Computed values

When In₃S₂Sb [Immm] (under an applied pressure of 0.5 GPa) is calculated with HSE06 hybrid DFT, the density of states within about 0.2 eV of the Fermi level is 0.203 states/eV per atom.

When CrSiTe₃ [R-3] is calculated with r2SCAN+D3(BJ), the volume is 27.7 Å³/atom.

When H₆IrNaPb [F-43m] is calculated with vdW-DF-cx, the lowest optical phonon at the zone centre (negative if imaginary) is 68.90 cm⁻¹.

We ran vdW-DF3-opt2 on CaCdSi [P6₃/mmc] and found that its volume is 22.8 Å³/atom.

We ran AM05 on RbNaCdSnCl6 [R3] and found that its electron effective mass is 0.52 m_e.

We ran r2SCAN+rVV10 on S₃Sn₂Te [P3m1] and found that its lowest optical phonon at the zone centre (negative if imaginary) is 23.00 cm⁻¹.

We ran HSE06 hybrid DFT on CaCu2Sn2 [C2/m] (-1.5% uniaxial strain along [001]) and found that its volume is 21.3 Å³/atom.

We ran r2SCAN meta-GGA on O₄SnTe [P2₁3] and found that its calculated smallest direct gap is 2.237 eV.

We ran r2SCAN meta-GGA on ScCl2Br [C2/m] (remark: doubtful: it includes the strain energy of another functional's geometry) and found that its formation energy is -2.34 eV/atom.

We ran r2SCAN meta-GGA on chalcopyrite MgSiP2 [I-42d] and found that its lowest optical phonon at the zone centre (negative if imaginary) is 132.5 cm⁻¹, its mean electronic relative permittivity is 7.715 and its long-wavelength refractive index (mean over directions) is 2.777. As measured, MgSiP2 (I-42d) has an electronic permittivity of 7.423 (single crystal, in the basal plane, ellipsometry).

When LuN₂Ta [P6₃/mmc] is calculated with HISS, the volume is 11.4 Å³/atom.

When α-PbO2 [Pbcn] is calculated with MACE-MPA-0 (machine-learned potential), the formation energy is -0.99 eV/atom. When PbO2 (Pbcn) is measured, the formation enthalpy is -265.8 kJ/mol (α, 298 K).

When AgEuFS [P4/nmm] is calculated with HSE06 hybrid DFT, the formation energy is -2.14 eV/atom.

We ran GGA-PBEsol on Ba₂Br₆RbTl [R3] (lattice fixed to that of KTlBa₂Br₆) and found that its calculated band gap is 4.25 eV.

We ran PET-OMat-S (machine-learned potential) on AuBr₃Rb₄ [Cmmm] and found that its volume is 43.9 Å³/atom.

When F₆LaRh [R-3] (lattice fixed to that of YRhF₆) is calculated with HSE06 hybrid DFT, the calculated smallest direct gap is 4.604 eV.

When AlInZr₈ [P4/m] is calculated with GGA-PBEsol, the bulk modulus is 100 GPa.

When Ca2CuO3 [Immm] (+1.5% uniaxial strain along [001]) is calculated with PET-MAD-S 1.6 (machine-learned potential), the lowest optical phonon at the zone centre (negative if imaginary) is 163.0 cm⁻¹.

When Mg₃RhSi₂Y₃ [P-62m] is calculated with optB86b-vdW, the density of states within about 0.2 eV of the Fermi level is 0.511 states/eV per atom.

We ran PET-OMAD-S (machine-learned potential) on Hf₂Pt₂SbTl [I-42d] and found that its shear modulus (Hill average) is 62.47 GPa, its Young's modulus (Hill average) is 163.8 GPa, its elastic constant C11 is 213.9 GPa, its elastic constant C12 is 110.7 GPa, its elastic constant C13 is 109.2 GPa and its elastic constant C33 is 216.0 GPa.

We ran GGA-PBEsol on KN₃ [R-3m] (remark: without LO-TO splitting) and found that its highest zone-center phonon is 2171 cm-1. Measurements on KN3 (I4/mcm) find a highest zone-centre phonon of 2002 cm⁻¹ (infrared).

We ran r2SCAN meta-GGA on CuLiPd₆Pt₄ [I4/mmm] and found that its volume is 14.4 Å³/atom.

We ran r2SCAN meta-GGA on α-cristobalite GeO₂ [P4₁2₁2] (under uniaxial strain of +1.5% in the [100] direction) (remark: without LO-TO splitting) and found that its highest zone-center phonon is 952 cm-1. In the lab, unstrained GeO2 (rutile-type, P42/mnm) shows a highest zone-centre phonon of 873 cm⁻¹ (300 K, micro-Raman spectroscopy).

When Ca₃STe₂ [P-3m1] is calculated with r2SCAN meta-GGA, the volume is 29.2 Å³/atom.